Calculated properties

1. Ag₂Mg (space group Fd3̄m), constrained to the MgCu₂ lattice: PET-MAD-S 1.6 (machine-learned potential) (remark: without LO-TO splitting) maximum zone-center phonon frequency (no LO-TO splitting) 461 cm^-1
2. tungsten disulfide (space group P6₃/mmc): PBE+D3(BJ) (remark: without LO-TO splitting) maximum zone-center phonon frequency (no LO-TO splitting) 438 cm^-1; vs measured: highest zone-centre phonon = 438 cm⁻¹ (at 300 K, by infrared reflectance, on a pressed pellet)